Computed values

[GAM] beta-PtTi: volume = 16.1 Å³/atom; vs experiment: volume 16.26 Å³/atom (diffraction)
[MACE-MPA-0+D3(BJ) (machine-learned potential)] Li2CdSiSe4 (Pmn21): volume = 23.3 Å³/atom
[r2SCAN] Cu2CoI4 (Fmm2), +2.25% biaxial strain in the (001) plane: volume = 31.4 Å³/atom
[PET-OMat-S (machine-learned potential)] beta-Ta₂N, biaxially strained by -0.75% in the (0001) plane: volume = 13.4 Å³/atom
[EAM (force field)] Pd₇W (No. 225): volume = 15.2 Å³/atom
[PET-OMat-S (machine-learned potential)] Ta5Mn4Fe (P4/mmm): volume = 14.3 Å³/atom
[r2SCAN] Zr5Mn3 (P4/mmm): volume = 17.9 Å³/atom
[rVV10] ScOI (C2/m), -1% biaxial strain in the (100) plane: volume = 22.4 Å³/atom
[PBEsol] MnMoV₆ (No. 65): volume = 12.8 Å³/atom
[PET-OMAD-S+D3(BJ) (machine-learned potential)] HgInLaS₃ (No. 63): volume = 25.3 Å³/atom
[SevenNet-l3i5 (machine-learned potential)] Bi₂ScKO₆ (No. 146), R3 ordered phase, 38% dissimilar pairs: volume = 15.1 Å³/atom
[MACE-MPA-0 (machine-learned potential)] GaCuMg₆ (No. 38): volume = 20.1 Å³/atom